Calculated properties

formula  space group  case  functional  remark  result  experimental value
Ta7Nb  C2/m, #12  -  PET-OMat-S (machine-learned potential)  -  V/N 18.3 Å^3/atom  -
SrAuAs  P-6m2, #187  biaxial ε_∥ = -2.4%, (0001) plane  LDA (VWN)  -  mean density of states in a window of roughly ±0.2 eV centred on E_F 0.296 states/eV per atom; average Fermi velocity 4.019 10⁵ m/s  -
LaAu6Si2  P4/mmm, #123  biaxial ε_∥ = -0.8%, (001) plane  r²SCAN+rVV10  -  V/N 18.4 Å^3/atom  -
Na2ZnBr4  Cmmm  -1% biaxial strain in the (001) plane  DFT (PBEsol)  -  V/N 27.4 Å^3/atom  unstrained Na2ZnBr4 (Pnma): volume 29.81 Å³/atom (diffraction)
H2MgF4  C2/m, #12  -  r²SCAN-L  -  calculated direct gap E_g,dir 6.844 eV  -
YTiMoIr2  I-4m2, #119  -  vdW-DF-cx  -  mean density of states in a window of roughly ±0.2 eV centred on E_F 0.700 states/eV per atom  -
HfZr2TaSe8  P2/m, #10  uniaxial strain ε = +2.4% along [100]  r²SCAN+rVV10  -  mean density of states in a window of roughly ±0.4 eV centred on E_F 0.311 states/eV per atom  -
YScSe2O6F2  Pm, #6  biaxial ε_∥ = +1.6%, (010) plane  HSE06+BSE  -  binding energy of the lowest Q = 0 exciton 1.322 eV; excitation energy of the lowest-lying bright excitonic state 4.028 eV; n_BSE(589 nm) 1.898  -
C10H4F3NO2S  P21/c  at 8 GPa  rVV10  -  lowest optical-branch frequency at the BZ center (negative for an imaginary mode) 34.30 cm-1  -
LiAgPbN2  P-4m2, #115  -  HSE06 hybrid DFT  -  calculated band gap E_g 0.00 eV  -
Co3Ga2Al  I4/mmm, #139  I4/mmm ordered phase, 67% dissimilar pairs  DFT (PBEsol)  -  V/N 11.4 Å^3/atom  -
LaAgO  P4/nmm, #129  -  r²SCAN+D3(BJ)  -  calculated band gap E_g 0.00 eV  -
Pb2STe  P2/m, #10  -  DFT (PBEsol)  -  total energy with respect to the C2/m-ordered phase 54.20 meV atom⁻¹  -
MgHg2Zn3Te6  Pmm2  -  DFT (PBEsol)  -  reciprocal of the direction-averaged inverse hole effective mass 0.142 m₀  -
Hf3TaSiGe  Aem2, #39  -  TPSS  doubtful: it includes the strain energy of another functional's geometry  ΔH_f -0.70 eV per atom  -
Ag12Ga3Au  Fmm2, #42  -  N12  doubtful: the average over energy may be far from the value at the Fermi level itself, and can even change the other way  mean density of states in a window of roughly ±0.4 eV centred on E_F 0.292 states/eV per atom  -
Nb6Pd7  R-3m, #166  -  r2SCAN meta-GGA  -  mean density of states in a window of roughly ±0.4 eV centred on E_F 1.037 states/eV per atom  -
Sc2MnRuCo4C2  I4/mmm, #139  -  PBEsol+DMFT  -  maximum long-time d-shell magnetic moment in the paramagnetic phase 1.770 Bohr magnetons; largest instantaneous d-shell moment m_inst 2.449 Bohr magnetons  -
C7H3IN4  P2_1, #4  P = 3 GPa  GLLB-SC  -  CBM effective mass 3.66 m₀  -
Hf3VCo4  P4/mmm  -  N12  -  mean density of states in a window of roughly ±0.2 eV centred on E_F 1.094 states/eV per atom; near-E_F spin polarization 10.59 %; maximum local spin moment 0.970 Bohr magnetons; uniaxial magnetocrystalline anisotropy constant K_u (positive for easy axis) -0.695 MJ/m³; element-resolved orbital moment for the most magnetic element 0.051 Bohr magnetons  -
MoCu4  I4/m  -  MACE-MPA-0 (machine-learned potential)  -  ΔH_f 0.29 eV per atom  -
K2TiN2  P-3m1, #164  biaxial ε_∥ = +1.2%, (0001) plane  r2SCAN meta-GGA  -  lattice constant a 3.213 angstrom; c-axis length 10.56 angstrom; crystallographic density D_x 2.709 g/cm³; average nearest-neighbor distance 2.323 angstrom; shortest K nearest-neighbour distance 2.610 angstrom; maximum first-shell K–neighbour separation r_max 2.610 angstrom  -
InGa3Al3As7  R3m, #160  biaxial ε_∥ = -0.75%, (0001) plane  PET-OMat-S+D3(BJ) (machine-learned potential)  -  V/N 23.4 Å^3/atom  -
KHBr2  I4/mcm, #140  sheared by +1.5% between the [001] and [100] axes  optB88-vdW  -  CBM effective mass 0.35 m₀  -
Zn2GaPN4  I-4, #82  -  DFT (PBEsol)  -  elastic modulus C13 156.3 GPa; elastic modulus C33 276.1 GPa; elastic modulus C44 148.2 GPa; Hill-averaged Poisson ratio 0.272; longitudinal sound velocity v_l (polycrystalline) 7.706 km s⁻¹; aggregate shear-wave velocity V_S 4.313 km s⁻¹  -
Ag6Sn  R-3m  -  optB88-vdW  -  calculated band gap E_g 0.00 eV  -
Pb3STeSe  C2/m, #12  biaxial ε_∥ = +1.2%, (100) plane  MVS  -  calculated direct gap E_g,dir 0.807 eV  -
La4SSe5  Immm, #71  -  PET-OMAD-S (machine-learned potential)  without LO-TO splitting  highest-frequency Γ mode without LO–TO splitting 231 cm-1  -
ε-nickel nitride  -  biaxial ε_∥ = +1%, (10-10) plane  HSE06 hybrid DFT  -  calculated band gap E_g 0.00 eV  -
Si3As4  P-43m, #215  under uniaxial strain of -4.5% in the [111] direction, other dimensions fixed  DFT (PBEsol)  without LO-TO splitting  highest-frequency Γ mode without LO–TO splitting 436 cm-1  -
C26H20N2O4Te4  C2/c  -  optB88-vdW  -  CBM effective mass 2.05 m₀  -
Sr2Ni3ZnGa4  P-4m2  -  MVS  -  mean density of states in a window of roughly ±0.2 eV centred on E_F 0.634 states/eV per atom  -